hexagonal TiNi5 (P63/mmc, No. 194); HSE06 (remark: doubtful: it includes the strain energy of another functional's geometry); ΔEf -0.01 eV atom⁻¹
trigonal InGa3AsSb3 (P3m1, No. 156); r²SCAN; crystallographic density Dx 5.491 g/cm³; ⟨dNN⟩ 2.613 angstrom; unit-cell parameter a 4.319 angstrom; cell parameter along the c axis 14.31 angstrom; mean As-site bond distance (CN = 4) 2.567 angstrom
La2Zr2O7 (Fd-3m); r²SCAN; cell volume per atom 14.4 Å³ per atom [expt.: volume = 14.35 Å³/atom (diffraction)]
monoclinic AgCu3 (C2/m, No. 12); r²SCAN; unit-cell parameter a 8.703 angstrom; b-axis length 2.674 angstrom; cell parameter along the c axis 4.568 angstrom; crystallographic density Dx 9.514 g/cm³; ⟨dNN⟩ 2.572 angstrom; lattice angle β of the conventional cell 101.4 °
tetragonal K2CaTa2O7 (I4/mmm, No. 139); HSE06; crystallographic density Dx 5.776 g/cm³; ⟨dNN⟩ 2.137 angstrom; unit-cell parameter a 3.956 angstrom; cell parameter along the c axis 21.75 angstrom; mean Ca-site bond distance (CN = 12) 2.734 angstrom
monoclinic Co3PtAl2 (Cm, No. 8); EAM (force field) (remark: doubtful: it relaxed to a cell whose proportions differ from the given one's by over 8%; without LO-TO splitting); highest Γ-point phonon frequency 318 1/cm
orthorhombic Cu2ZnSnS4 (Pmc21, No. 26); PBEsol; energy per atom referenced to the Pmn21 atomic arrangement 35.55 meV atom⁻¹
orthorhombic W3CP (Cmcm, No. 63); r²SCAN-L; DOS within ~0.2 eV of EF 0.557 states/eV per atom
triclinic CrFe2S4 (P-1, No. 2); PBEsol+DMFT; calculated VBM–CBM gap 0.00 eV
tetragonal In4GeSb2Se (I-42m, No. 121); HSE06 (remark: doubtful: the gap is so narrow that the bands may be inverted); mh* (harmonic average over directions) 0.045 mₑ
trigonal NaLiSc2S4 (P3m1, No. 156), under an applied pressure of 4 GPa; PBEsol; calculated VBM–CBM gap 1.19 eV
tetragonal CaC4O4 (I41/amd, No. 141), uniaxial strain ∥ [100]: +1.6%; LAK; calculated VBM–CBM gap 4.43 eV
NiGe (P213); RPA@r²SCAN; ΔEf -0.08 eV atom⁻¹
CaZrP2O8 (C2/m); r²SCAN0; calculated min. direct gap 6.793 eV
orthorhombic PuRu2Si2 (Fmmm, No. 69); r²SCAN (remark: not the ground state); cell volume per atom 16.8 Å³ per atom
tetragonal YHf2NbO8 (I-4m2, No. 119); PBEsol; cell volume per atom 13.4 Å³ per atom